Calculated properties

HSE run on BrI₂Li₂Rb in P4̄m2 finished: calculated min. direct gap = 5.02 eV
HSE run on pyrochlore Lu2Ti2O7 in Fd-3m finished: calculated min. direct gap = 4.47 eV, calculated band gap including spin-orbit coupling = 4.43 eV, calculated density = 7.42 g/cm³, signed distance to the hull of all other phases (positive above) = 21 meV atom⁻¹; vs measured: density 7290 kg/m³
r²SCAN run on F₆Mg₂Zn in Cmmm finished: calculated min. direct gap = 5.81 eV
HSE06+D3 run on InSe (indium monoselenide) in R3m finished: calculated min. direct gap = 1.13 eV, calculated density = 5.72 g/cm³, signed distance to the hull of all other phases (positive above) = 7 meV atom⁻¹; vs measured: smallest direct gap 1.35 eV (rhombohedral), density 5.53 g/cm³ (rhombohedral)
r²SCAN run on VO(AsO4) in C2 finished: calculated min. direct gap = 2.52 eV
HSE run on GaGeLaO₅ in Pbam finished: calculated min. direct gap = 4.71 eV
HSE run on ordered Ga₀.₇₅Al₀.₂₅P in P4̄3m finished: calculated min. direct gap = 2.31 eV
r²SCAN+U run on CoGaO₃ in C2/m, spin-unpolarized finished: calculated min. direct gap = 2.30 eV
HSE run on Mg₂S₄Sn in Cmmm finished: calculated min. direct gap = 2.24 eV; vs measured: Mg2S4Sn (orthorhombic, Pnma): band gap 2.05 eV (approximate)
HSE run on Cl₆KV in I4̄ finished: calculated min. direct gap = 1.93 eV
HSE run on AuPRa₂ in Fm3̄m finished: calculated min. direct gap = 1.28 eV, calculated density = 8.54 g/cm³, signed distance to the hull of all other phases (positive above) = 18 meV atom⁻¹
HSE run on CuK₃Si₂Sn₂ in Pmmn finished: calculated min. direct gap = 1.25 eV, calculated density = 3.10 g/cm³, signed distance to the hull of all other phases (positive above) = 52 meV atom⁻¹
HSE run on As₄Ru in P2₁/c finished: calculated min. direct gap = 0.95 eV, calculated band gap including spin-orbit coupling = 0.72 eV
HSE run on Ge₃Se₁₀Zn₄ in I4̄2d finished: calculated min. direct gap = 1.73 eV
HSE run on BiHf₂O₇Pr in Ima2 (remark: 4f levels left out) finished: calculated min. direct gap = 4.73 eV
r²SCAN run on SSeSi in P3₂21 finished: calculated min. direct gap = 2.98 eV
HSE run on orthorhombic zinc silicon nitride finished: calculated min. direct gap = 5.16 eV
r²SCAN+rVV10 run on Cl₂₄Ge₄PdRb₆ in C2/m finished: calculated min. direct gap = 1.76 eV
HSE run on Ca₂O₈Pt₃ in R3̄m finished: calculated min. direct gap = 3.07 eV
HSE run on Co₃S₄Zn in P4̄m2 finished: calculated min. direct gap = 2.94 eV
HSE06+D3 run on GaI₆Sb in R3̄ finished: calculated min. direct gap = 2.69 eV, calculated density = 4.98 g/cm³, signed distance to the hull of all other phases (positive above) = 47 meV atom⁻¹
HSEsol run on CuFeSe₂ (copper iron selenide) in P4̄m2 finished: calculated min. direct gap = 1.42 eV, calculated density = 5.52 g/cm³, signed distance to the hull of all other phases (positive above) = 27 meV atom⁻¹; vs measured: CuFeSe2 (eskebornite, Pm-3m): density 5.44 g/cm³ (calculated from X-ray cell)
HSE run on CuScTe₂ in P3m1 finished: calculated min. direct gap = 1.48 eV
HSE run on Lu₃Ga₅O₁₂ garnet finished: calculated min. direct gap = 5.21 eV; vs measured: optical gap 5.53 eV (295 K, absorption onset)